Calculated properties

| compound | space group | case | method | remark | result | experiment |
|---|---|---|---|---|---|---|
| tetragonal Yb₂Eu₂Bi₂O | I4/mmm | 1 + 1 superlattice | DFT (PBEsol) | - | density 10.04 g/cm³; mean distance to the nearest neighbour 2.693 Å; lattice constant a 4.661 Å; lattice constant c 16.51 Å; mean distance from Eu to its nearest neighbour 2.683 Å; mean distance from Yb to its nearest neighbour 2.331 Å | - |
| trigonal ordered Cs₀.₅Rb₀.₅ZnSb₀.₅P₀.₅ | P3m1 | 1 + 1 superlattice | DFT (r2SCAN) | - | density 4.423 g/cm³; mean distance to the nearest neighbour 2.917 Å; lattice constant a 4.356 Å; lattice constant c 11.47 Å; mean distance from P to its 3 nearest neighbours 2.515 Å; mean distance from Sb to its 3 nearest neighbours 2.515 Å | - |
| orthorhombic NbPtGe | Pnma | - | DFT (r2SCAN) | - | density 12.46 g/cm³; mean distance to the nearest neighbour 2.525 Å; lattice constant a 6.521 Å; lattice constant b 3.908 Å; lattice constant c 7.546 Å; mean distance from Pt to its 4 nearest neighbours 2.494 Å | a = 6.447, b = 3.927, c = 7.502 Å (powder XRD, on the paper's own axes) |
| orthorhombic SrRh₂B₂ | Fddd | - | DFT (r2SCAN) | - | density 6.923 g/cm³; mean distance to the nearest neighbour 2.298 Å; lattice constant a 6.039 Å; lattice constant b 9.405 Å; lattice constant c 10.64 Å; mean distance from Rh to its 4 nearest neighbours 2.119 Å | a = 5.989 Å (axes reordered to a<b<c, on the paper's own axes) |
| epsilon-Ag3Sn | Pmmn | - | DFT (r2SCAN) | - | density 9.754 g/cm³; mean distance to the nearest neighbour 2.952 Å; lattice constant a 4.819 Å; lattice constant b 6.044 Å; lattice constant c 5.171 Å; mean distance from Ag to its 12 nearest neighbours 2.985 Å | density = 9.93 g/cm³ (Cu3Ti type (oP8)), a = 4.78, b = 5.968, c = 5.184 Å (diffraction, on the paper's own axes) |
| tetragonal CoRu₂Sb | P4/mmm | - | DFT (PBEsol) | not the ground state | density 11.21 g/cm³; mean distance to the nearest neighbour 2.641 Å; lattice constant a 4.269 Å; lattice constant c 3.111 Å; mean distance from Co to its 8 nearest neighbours 2.641 Å | - |
| orthorhombic Rh₂Cu₃Ni₃ | Pmmm | 1 + 1 superlattice | DFT (PBEsol) | - | density 10.25 g/cm³; mean distance to the nearest neighbour 2.524 Å; lattice constant a 3.599 Å; lattice constant b 3.612 Å; lattice constant c 7.135 Å; mean distance from Ni to its 12 nearest neighbours 2.538 Å | - |
| monoclinic PdPtSe₄ | P2₁/c | 1 + 1 superlattice | DFT (PBEsol) | - | density 8.868 g/cm³; mean distance to the nearest neighbour 2.536 Å; lattice constant a 6.145 Å; lattice constant b 6.135 Å; lattice constant c 6.134 Å; β of the conventional cell 90.61 ° | - |